Q: What does PBEsol give for tetragonal AlGa4PAs4 [#119]?
A: The cell volume per atom is 22 Å³ per atom.

Task: estimate the PBE result for Au4ZrS4 [I-42m] (on the lattice of Au4TiS4).
Answer: mean nearest-neighbor separation 2.507 Å and mean distance between the zirconium site and the 4 closest atoms 2.489 Å

Q: What does r2SCAN give for orthorhombic Al2InP3 [#25] (+3% uniaxial strain parallel to [010])?
A: The a is 3.962 Å, the cell parameter along the b axis is 12.27 Å, the c-axis length is 5.520 Å, the D_calc is 3.239 g/cm^3, the mean nearest-neighbor separation is 2.409 Å and the min. P–1NN distance is 2.369 Å.

Q: What does HSE06@PBE give for ferroelectric LiNbO3 [R3c] (-0.5% biaxial strain in the (10-10) plane)?
A: The theoretical band gap E_g is 5.4 eV.
When unstrained LiNbO3 (R3c) is measured, the optical gap is 3.91 eV (UV absorption edge at an absorption coefficient of 20 cm-1).